Calculations on monoclinic Ge2Sb2S5 (space group Cm) with PBEsol yield a volume per atom of 22.5 Å³/atom.
Calculations on cubic BTO with PET-MAD-S 1.6 (machine-learned potential) yield a G_VRH of 114.2 GPa, a Hill Young's modulus E_H of 279.6 GPa, a single-crystal elastic constant C11 of 301.0 GPa, a single-crystal elastic constant C12 of 103.0 GPa, a single-crystal elastic constant C44 of 125.6 GPa and a Voigt-Reuss-Hill Poisson ratio ν_VRH of 0.224. In experiments on it, the Young's modulus is 120 GPa (cubic, ceramic, above Tc), the C11 is 214 GPa (cubic), the C12 is 140 GPa (cubic) and the C44 is 108 GPa (cubic, single crystal, paraelectric phase). In experiments on BaTiO3 (P4mm), the Poisson's ratio is 0.325 (298 K). In experiments on BaTiO3 (tetragonal, P4mm), the shear modulus is 67 GPa (293 K, polycrystal average from single-crystal data).
Calculations on trigonal Pb3C2Ge (space group P3m1) (uniaxial strain ∥ [0001]: +1.5%) with PBEsol yield a lattice parameter along the a axis of 3.890 Å, a unit-cell edge length c of 10.26 Å, a density of 8.875 g/cm3, a nearest-neighbor distance averaged over all atoms of 2.367 Å, a minimum first-shell distance around Ge of 2.665 Å and a longest Ge–neighbour distance in the first coordination sphere of 2.809 Å.
Calculations on Mo4SSeTe6 (space group P3m1) (+2.25% uniaxial strain along [11-20]) with rev-vdW-DF2 yield a lattice parameter along the a axis of 3.465 Å, a unit-cell edge length c of 27.30 Å, a density of 7.279 g/cm3, a nearest-neighbor distance averaged over all atoms of 2.647 Å, a minimum first-shell distance around Se of 2.562 Å and a longest Se–neighbour distance in the first coordination sphere of 2.580 Å.
Calculations on trigonal ordered NiS0.5Se0.5 (space group P3m1) with rev-vdW-DF2 yield a DOS within ~0.4 eV of E_F of 0.806 states/eV per atom.
With PBEsol, we obtain for trigonal manganese zinc selenide (MnZnSe2) (space group P3m1) (biaxial ε_∥ = -1.6%, (11-20) plane) a volume per atom of 23.2 Å³/atom.
With PET-OMat-S (machine-learned potential), we obtain for hexagonal magnesia (space group P63/mmc) (remark: doubtful: it relaxed to a cell whose proportions differ from the given one's by over 8%) a ΔE relative to the WZ phase of 397.2 meV atom⁻¹.
With HSE06, we obtain for YScN2 (space group P4/mmm) a calculated smallest valence-to-conduction band gap at the same k-point of 0.958 eV.
Calculations on tetragonal Fe-Pd-Ni compound Fe6PdNi (space group P4/mmm) (biaxial ε_∥ = -3%, (001) plane) with PBEsol yield a strain perpendicular to the (001) plane of 5.829 %.
With PBEsol, we obtain for orthorhombic manganese cobalt arsenide (MnCoAs) (space group Pmm2) a formation energy from the elements of -0.19 eV/atom.
Calculations on trigonal lanthanum yttrium oxide (space group P3m1) (biaxial ε_∥ = +1.5%, (10-10) plane) with r2SCAN yield a calculated smallest valence-to-conduction band gap at the same k-point of 4.889 eV.
Calculations on rhombohedral Ag3CuCl2Br2 (space group R-3m) with PET-OMAD-S (machine-learned potential) yield a formation energy from the elements of -0.34 eV/atom.
With r2SCAN, we obtain for orthorhombic cadmium zinc tin oxide (CdZnSnO4) (space group Pmma) a G_VRH of 53.76 GPa, a Hill Young's modulus E_H of 144.3 GPa, a Voigt-Reuss-Hill Poisson ratio ν_VRH of 0.342, a longitudinal acoustic velocity (polycrystalline average) of 5.798 km/s and a speed of sound (shear waves, polycrystal) of 2.839 km/s.
With SevenNet-l3i5 (machine-learned potential), we obtain for tetragonal silver lead arsenide (AgPbAs) (space group P42/mmc) (at a pressure of 3 GPa) a volume per atom of 27.3 Å³/atom.
With PET-MAD-S 1.6 (machine-learned potential), we obtain for cubic perovskite rubidium magnesium fluoride a G_VRH of 50.08 GPa, a Hill Young's modulus E_H of 121.9 GPa, a single-crystal elastic constant C11 of 131.6 GPa, a single-crystal elastic constant C12 of 41.80 GPa, a single-crystal elastic constant C44 of 53.85 GPa and a Voigt-Reuss-Hill Poisson ratio ν_VRH of 0.217.
With PET-MAD-S 1.6 (machine-learned potential), we obtain for Li2Ca4AgCd (space group R-3m) a B_0 of 27 GPa.
Calculations on cubic indium iron oxide (InFeO3) (space group Pm-3m) with PBE yield a net spin moment of 0.55 Bohr magnetons per atom.
With PBE0@PBE, we obtain for trigonal Na3BrI2 (space group P-3m1) (biaxial ε_∥ = +1%, (0001) plane) a calculated smallest valence-to-conduction band gap at the same k-point of 5.058 eV.
Calculations on defect chalcopyrite cadmium gallium telluride (space group I-4) with PBE+D3(BJ) yield a volume per atom of 31.4 Å³/atom. As measured, it has a volume of 31.32 Å³/atom (diffraction).
Calculations on tetragonal hafnium zirconium niobium nitride (Hf2Zr2NbN5) (space group I4/mmm) (at a pressure of 2.5 GPa) with PBE yield a volume per atom of 11.6 Å³/atom.
With PBEsol, we obtain for tetragonal Zn-Ga compound ZnGa4 (space group P4/nbm) a calculated band-gap energy of 0.00 eV.
With optB88-vdW, we obtain for trigonal selenium (remark: doubtful: it relaxed to a cell whose proportions differ from the given one's by over 8%) a single-crystal elastic constant C33 of 82.89 GPa, a single-crystal elastic constant C44 of 26.13 GPa and a Voigt-Reuss-Hill Poisson ratio ν_VRH of 0.248. When it is measured, the C33 is 74.1 GPa (hexagonal, single crystal, 300 K), the C44 is 18.3 GPa (at room temperature, on a single crystal) and the Poisson's ratio is 0.27 (from measured elastic constants, ultrasonic).
Calculations on kalsilite (KAlSiO4) (space group P63) with r2SCAN yield a lattice parameter along the a axis of 5.151 Å, a unit-cell edge length c of 8.780 Å, a density of 2.603 g/cm3 and a nearest-neighbor distance averaged over all atoms of 1.826 Å. Experiment gives it a = 5.16, c = 8.69 Å (kalsilite) and a density of 2.61 g/cm³ (kalsilite, hexagonal, specific gravity of mineral).
Calculations on orthorhombic lead tin titanium oxide (Pb2SnTiO6) (space group Pmm2) with r2SCAN (remark: doubtful: it includes the strain energy of another functional's geometry) yield a formation energy from the elements of -2.07 eV/atom.
With HSE06, we obtain for tetragonal CrZrCN (space group P4/mmm) a net spin moment of 0.66 Bohr magnetons per atom.
Calculations on tetragonal Ti-Ta-Mo-Ru compound Ti2TaMoRu4 (space group P4/mmm) with PBE yield a volume per atom of 15.1 Å³/atom.
Calculations on Sc2InN3 (space group C2/m) (-1.6% biaxial strain in the (001) plane) with LDA yield a lattice parameter along the a axis of 10.37 Å, a unit-cell parameter b of 3.134 Å, a unit-cell edge length c of 9.105 Å, a density of 6.123 g/cm3, a nearest-neighbor distance averaged over all atoms of 2.189 Å and a minimum first-shell distance around N of 2.171 Å.
With PET-OMat-S (machine-learned potential), we obtain for PtNiCu3 (space group P3m1) a B_0 of 138 GPa.
With rev-vdW-DF2, we obtain for 1T-titanium(IV) sulfide (biaxial ε_∥ = +2%, (0001) plane) a total energy per atom referenced to zero strain of 6.295 meV atom⁻¹ and an average in-plane stress (tensile positive) of 2.925 GPa.
Calculations on rock-salt VC (space group Fm-3m) (+2% biaxial strain in the (001) plane) with rev-vdW-DF2 yield a softest optical mode frequency at q = 0 (negative if unstable) of 489.3 1/cm.
With MACE-MPA-0 (machine-learned potential), we obtain for monoclinic Ga2Al2N3Sb (space group Pm) a formation energy from the elements of -0.56 eV/atom.
Calculations on Y2Tl5In (space group I4/mmm) with MACE-MPA-0 (machine-learned potential) yield a single-crystal elastic constant C44 of 29.46 GPa, a Voigt-Reuss-Hill Poisson ratio ν_VRH of 0.300, a longitudinal acoustic velocity (polycrystalline average) of 2.820 km/s, a speed of sound (shear waves, polycrystal) of 1.508 km/s and a Debye characteristic temperature from elastic data of 167.2 K.